As measured, BiTeCl (P63mc) has a band gap of 0.7 eV (polar hexagonal layered, optical spectroscopy). We ran r2SCAN+D3(BJ) on hexagonal BiTeCl (space group P63mc, #186) and found that its theoretical lowest direct bandgap is 1.557 eV.
When cubic Sr4GeBr4 (space group P-43m, #215) is calculated with DFT-PBEsol, the volume per atom is 39.8 A^3/atom.
When Pt2Ni2GeSi3 (space group Pm) (+2% biaxial strain in the (010) plane) is calculated with DFT-PBE, the volume per atom is 14.4 A^3/atom.
We ran DFT-PBEsol on cubic In4CdMgO8 (space group F-43m, #216) and found that its incompressibility is 141 GPa.